{"formula": "vanadium platinum telluride VPtTe4", "sg": "P2/m", "case": "-2% biaxial strain parallel to (001)", "xc": "PBE+D3(BJ)", "volume [Å³/atom]": 24.1}
{"formula": "SrMnSbF", "sg": "P4/nmm", "case": "+1.5% biaxial strain in the (001) plane", "xc": "PBEsol", "volume [Å³/atom]": 21.0}
{"formula": "gallium aluminum nitride GaAl2N3", "sg": "P3m1", "case": "+2% biaxial strain parallel to (11-20)", "xc": "PET-OMat-S (machine-learned potential)", "volume [Å³/atom]": 11.4}
{"formula": "cesium copper titanium nitride CsCuTiN2", "sg": "P-4m2", "xc": "PET-MAD-S 1.6 (machine-learned potential)", "volume [Å³/atom]": 17.8}
{"formula": "chromium aluminum boride Cr2AlB2", "sg": "Cmmm", "xc": "SevenNet-l3i5 (machine-learned potential)", "volume [Å³/atom]": 9.5}
{"formula": "rutile O2V", "case": "uniaxial strain ∥ [001]: -1%", "observed": "unstrained O2V (P42/mnm): volume 9.77 Å³/atom (diffraction)", "xc": "PBEsol", "volume [Å³/atom]": 9.7}
{"formula": "GePt4Si3", "sg": "Pm", "xc": "revPBE", "volume [Å³/atom]": 16.1}
{"formula": "silver nickel vanadium oxide Ag2NiV3O10", "sg": "Pm", "xc": "PBE+U", "volume [Å³/atom]": 14.0}